Simulation summary

As measured, unstrained SiC (3C, F-43m) has a band gap of 2.36 eV (approximate).
Q: What does HSE06@PBE give for 3C-SiC (space group F-43m) (-1.2% uniaxial strain along [110])?
A: The calculated bandgap is 2.15 eV.

As measured, unstrained ScNiSb (F-43m) has a band gap of 0.38 eV (Arrhenius fit of resistivity).
Q: What does HSE06 give for half-Heusler ScNiSb (+1% biaxial (111) strain at constant perpendicular cell length)?
A: The calculated bandgap is 0.36 eV.

As measured, VMoC (hexagonal) has a band gap of 0 eV (a metal, no gap).
Task: estimate the optB88-vdW result for rhombohedral VMoC (space group R3m, no. 160).
Answer: calculated bandgap 0.00 eV

When La2O3 (P-3m1) is measured, the band gap is 6.0 eV (indirect, approximate).
Task: estimate the PBE0@PBE result for hexagonal lanthanum(III) oxide.
Answer: calculated bandgap 6.47 eV

Task: estimate the mBJ result for rhombohedral cadmium cyanamide (CdCN2) (space group R-3m, no. 166) (at a pressure of 5 GPa).
Answer: calculated bandgap 3.85 eV

Q: What does HSE06 give for trigonal ZrSiC2 (space group P3m1, no. 156)?
A: The calculated bandgap is 1.50 eV.

As measured, unstrained PbTe (phase not stated) has a band gap of 0.29 eV (298 K, direct, at L, optical absorption).
Q: What does HSE06@PBE give for cubic lead(II) telluride (PbTe) (space group Fm-3m, no. 225) (using the BaTe cell parameters)?
A: The calculated bandgap is 1.40 eV.

Q: What does PBEsol give for tetragonal ordered Cs0.5K0.5Br (space group P4/mmm, no. 123)?
A: The calculated bandgap is 4.06 eV.

In experiments on GaP (F-43m), the band gap is 2.24 eV (300 K).
Q: What does HSE06 give for zinc-blende gallium(III) phosphide (space group F-43m, no. 216)?
A: The calculated bandgap is 2.28 eV.

In experiments on PbS (Fm-3m), the band gap is 0.42 eV (NaCl type).
Task: estimate the GW (G₀W₀@LDA) result for galena (PbS) (space group Fm-3m).
Answer: calculated bandgap 0.61 eV

In experiments on KTaO3 (Pm-3m), the band gap is 3.5 eV (powder, diffuse reflectance).
Task: estimate the GW (G₀W₀@LDA) result for cubic potassium tantalum oxide (KTaO3) (space group Pm-3m, no. 221).
Answer: calculated bandgap 3.56 eV

Q: What does rSCAN give for cubic HfNiGe (space group F-43m, no. 216)?
A: The calculated bandgap is 0.71 eV.